DFT results

r2SCAN+rVV10 gives HgTa2O6 (Pbcn) a ρ_calc of 9.59 g/cm^3, an energy relative to competing phases of 39 meV atom⁻¹ and a cohesive energy of 6.36 eV/atom. the study of adsorption in HSE06+D4 (starting from r2SCAN+rVV10's structures) gives the (201̄) surface of Li₂PdBr₄ (lithium tetrabromopalladate(II)) (#12) a ΔE_ads(CO) at the HSE06-D4 level of -0.306 eV. hybrid DFT (HSE06) predicts that Ba₂OBr₂ (#72) has a formation energy of -2.60 eV/atom. r2SCAN+rVV10 predicts that CaGeF6 (R-3) has a ρ_calc of 3.54 g/cm^3, an energy relative to competing phases of -36 meV atom⁻¹ and a cohesive energy of 4.79 eV/atom. DFT (r2SCAN) predicts that the (10-17) surface of Sc4Te2Se (R-3m) (remark: on (10−17), with the saddle 0.07 eV below the gas) has an E_a(H₂(g) dissociative adsorption, r2SCAN) of 0 eV. band alignment in G0W0 (on r2SCAN's bands) gives the (110) surface of chalcopyrite magnesium silicon arsenide an ionisation energy of the most stable surface (G₀W₀) of 6.03 eV and an EA (G0W0) of 3.93 eV. DFT (r2SCAN) gives Rb₂BaNb₂O₇ (#12) a formation energy of -2.85 eV/atom. hybrid DFT (HSE06) predicts that a neutral S vacancy in defect chalcopyrite CdGa2S4 (I-4) (S-rich) has a defect formation energy of 2.79 eV. r2SCAN+rVV10 predicts that SbO(PO₄) (#15) has a volume of 12.3 Å³ per atom. In the lab, it shows a volume of 12.35 Å³/atom (diffraction). DFT (r2SCAN) predicts that LuAsSe (#62) has a formation energy of -1.53 eV/atom. r2SCAN+rVV10 predicts that the (102) surface of AgZn₂InTe₄ (#121) has a specific surface energy of 0.42 J/m2. r2SCAN+rVV10 predicts that TlCu₄Se₃ (#123) has a volume of 18.9 Å³ per atom. r2SCAN+U gives MnVO4 (Cmcm) a ρ_calc of 3.99 g/cm^3 and an energy relative to competing phases of 29 meV atom⁻¹. the study of a defect (r2SCAN, against HSE06's band edges) predicts that interstitial Zn (Znᵢ) in Ag₂CuPS₄ (#82) has a defect formation enthalpy at mid-gap E_F under the growth conditions most favourable to the defect of 3.11 eV and an energy to form the interstitial from its elemental reservoir at a mid-gap Fermi level of 1.65 eV. r2SCAN+rVV10 gives the (001) surface of AsSe2 (C2) a depth of the conduction band minimum below the vacuum level in semilocal DFT of 4.17 eV and a VBM depth below vacuum (semi-local functional) of 4.98 eV. DFT (r2SCAN) predicts that the (001) surface of La2O2Te (I4/mmm) has a specific surface energy of 0.70 J/m2. r2SCAN+rVV10 gives AgGa₃As₂Te₂ (#115) a volume of 26.1 Å³ per atom. r2SCAN+rVV10 gives the (211) surface of KTlGeTe₅ (#140) a specific surface energy of 0.36 J/m2. r2SCAN+rVV10 predicts that the (010) surface of Hf₃SiO (#63) has a vacuum work function of 3.79 eV. r2SCAN+rVV10 gives the (102) surface of ZnIn₂SnP₄ (#121) a VBM depth below vacuum (semi-local functional) of 5.34 eV and a depth of the conduction band minimum below the vacuum level in semilocal DFT of 4.24 eV. hybrid DFT (HSE06) predicts that Ba7SrW8N24 (P1) has a net spin moment of 0.00 Bohr magnetons per atom. DFT (r2SCAN) predicts that the (111̄) surface of Cs₃BAs₂ (#15) has a specific surface energy of 0.17 J/m2. DFT (r2SCAN) gives interstitial Be (Beᵢ) in WC-type tantalum nitride a binding energy of an extra beryllium atom to the host lattice of -3.47 eV, a relaxation volume Ω_rel of an interstitial beryllium atom of 6.1 Å3 and a total magnetic moment of the cell with one extra Be atom relative to the pristine cell of 0.00 μB. DFT (r2SCAN) predicts that the (110) surface of CaGa2O4 (Pna21) (remark: may be polar) has a specific surface energy of 1.32 J/m2.